Benchmark for β-Ga2Se3

Volume: calculated: BEEF-vdW 26.69 Å³/atom; PBE 26.21 Å³/atom; PET-OMAD-S+D3(BJ) (machine-learned potential) 23.01 Å³/atom; OFR2 24.26 Å³/atom; rev-vdW-DF2 25.09 Å³/atom; r2SCAN 25.22 Å³/atom; PET-MAD-S 1.6+D3(BJ) (machine-learned potential) 24.57 Å³/atom; HSE06 25.48 Å³/atom; optB88-vdW 25.36 Å³/atom; LDA 23.6 Å³/atom; PBE0 25.39 Å³/atom; HSEsol 24.31 Å³/atom; MACE-MPA-0 (machine-learned potential) 26.24 Å³/atom; PBEsol 24.46 Å³/atom | measured: 24.56 Å³/atom (diffraction)
Bulk modulus: calculated: PET-OMAD-S (machine-learned potential) 30.87 GPa; PBEsol 32.6 GPa; HSE06 32 GPa; r2SCAN 34.6 GPa; r2SCAN+rVV10 38 GPa | measured: 51 GPa (powder, high-pressure X-ray diffraction)
Band gap: calculated: GW (G0W0@r2SCAN) 2.45 eV; r2SCAN 1.62 eV; PBEsol 1.04 eV; PBE0 2.75 eV; LDA 0.95 eV; HSEsol 2.10 eV; HSE06 2.11 eV; revTPSS 1.31 eV; r2SCAN+rVV10 1.63 eV; PBE 1.02 eV; MS2 1.57 eV; M06-HF 7.20 eV; HSE06, with r2SCAN's spin-orbit correction 2.05 eV; vdW-DF2 0.53 eV | measured: 1.96 eV (β, 300 K, indirect, electroabsorption); 1.98 eV (β, 300 K, electrical)
Thermal expansion at 300 K: calculated: PBEsol 10.29 10⁻⁶/K; PET-OMAD-S (machine-learned potential) 13.82 10⁻⁶/K; r2SCAN 10 10⁻⁶/K | measured: 8.9 10⁻⁶/K (monoclinic)